Within PBEsol, monoclinic Ba₂Sb₂Se₅ in P2₁/c, monoclinic (remark: without LO-TO splitting) is found to have an ω_max(Γ) of 227 cm^-1.
tetragonal Mg₃TiPd₄ in P4/mmm, tetragonal was studied in HSE06, where its cell volume per atom equals 16 A^3/atom.
Within r2SCAN+rVV10, 2H-NbS2 in P63/mmc (-1.2% biaxial strain in the (0001) plane) is found to have a density of electronic states g(E) within roughly 0.2 eV on either side of the Fermi level of 0.848 states/eV per atom, a strain energy per atom of 4.434 meV per atom and a ⟨σ∥⟩ (tension positive) of -3.150 GPa.
Within HSE06+D3, monoclinic BeZn₃At₈ in C2, monoclinic is found to have a cell volume per atom of 42 A^3/atom.
Within PBEsol, hexagonal Y₂S in P6₃mc, hexagonal is found to have a c-axis resistivity scaling figure of merit (ρ0λ) of 25.70 10⁻¹⁶ Ω m².
Within rVV10, trigonal HfZrPtSe₆ in P3m1, trigonal (+3.38% shear deformation between [11-20] and [1-100]) is found to have a density of electronic states g(E) within roughly 0.2 eV on either side of the Fermi level of 0.101 states/eV per atom, a strain energy per atom of 3.920 meV per atom and a shearing stress (τ) of 1.501 GPa.
BaCaCu2AsP in C2/m was studied in HSE06, where its enthalpy of formation equals -0.9 eV/atom.
tetragonal Ac₂SeSBr₂ in P-4m2, tetragonal was studied in HSE12s, where its theoretical band gap equals 3.8 eV.
monoclinic Na₂LaBiS₄ in P2/m, monoclinic was studied in DD-r2SCANH, where its theoretical band gap equals 3.0 eV.
As measured, unstrained La2O2Te (I4/mmm) has a = 4.123, c = 13.096 Å (X-ray diffraction). Within r2SCAN, La2O2Te in I4/mmm (+2.25% uniaxial strain along [110]) is found to have a unit-cell parameter a of 4.165 Å, a lattice constant c of 13.06 Å, a ρ_calc of 6.414 g/cm³, an average distance from each atom to its closest neighbor of 2.629 Å, a shortest bond length from Te to its first coordination sphere of 3.578 Å and a maximum distance from Te to its first-shell neighbors of 4.442 Å.
monoclinic CaMn₂Sb₂ in P2₁/m, monoclinic (in the CaMn₂Bi₂ lattice) was studied in HSE06 (remark: doubtful: it relaxed to a cell whose proportions differ from the given one's by over 8%), where its magnetic moment per atom equals 2.0 μB per atom.
cubic HfAuCuZn in F-43m, cubic was studied in HSE06 (remark: without LO-TO splitting), where its ω_max(Γ) equals 154 cm^-1.